DFT results

| formula | symmetry | case | theory | isotropic aggregate V$_P$ [km s⁻¹] | polycrystalline shear wave velocity [km s⁻¹] | θ$_D$^el [K] | measured |
|---|---|---|---|---|---|---|---|
| Al4As3P | P-43m | - | PET-OMat-S+D3(BJ) (machine-learned potential) | 6.190 | 3.465 | 409.1 | - |
| NbMoSi$_4$ | Cmmm, no. 65 | - | GGA-PBEsol | 8.299 | 5.169 | 706.1 | - |
| ordered InSb$_{0.25}$As$_{0.75}$ | P-43m, no. 215 | - | PET-OMAD-S (machine-learned potential) | 3.878 | 2.096 | 224.7 | - |
| NaGe$_3$ | Pm-3m, no. 221 | - | PBE+D3(BJ) | 3.907 | 1.899 | 238.7 | - |
| MgAgSb | F-43m | - | PET-OMAD-S (machine-learned potential) | 3.633 | 1.566 | 186.4 | MgAgSb (I-4c2): longitudinal speed of sound 3.36 km/s, transverse speed of sound 1.715 km/s |
| Tl | Im-3m | - | PET-OMAD-S (machine-learned potential) | 1.867 | 0.689 | 76.27 | Tl (P63/mmc): transverse speed of sound 480 m/s; Tl (hcp, P63/mmc): longitudinal speed of sound 1630 m/s; Tl (phase not stated): Debye temperature 96 K (100 to 300 K, calorimetric, chosen to fit specific heat at 100-300 K) |
| antifluorite Mg2Sn | Fm-3m | - | GGA-PBEsol | 4.768 | 2.820 | 315.8 | Debye temperature 240 K (300 K) |
| rock salt lanthanum monophosphide | Fm-3m, no. 225 | - | r²SCAN | 5.267 | 3.076 | 334.6 | - |
| cobalt arsenide sulfide | P2$_1$3, no. 198 | - | PET-OMAD-S (machine-learned potential) | 6.558 | 3.958 | 542.0 | - |
| B2NP | P-4m2 | -1.5% biaxial strain in the (001) plane | GGA-PBEsol | 12.90 | 8.168 | 1319 | - |
| zinc blende boron monophosphide | F-43m, no. 216 | - | PET-OMAD-S (machine-learned potential) | 10.60 | 6.666 | 966.9 | Debye temperature 1025 K (zincblende) |
| ordered Hf$_{0.5}$Ti$_{0.5}$Si$_2$ | F222, no. 22 | - | r²SCAN | 6.863 | 4.260 | 566.4 | - |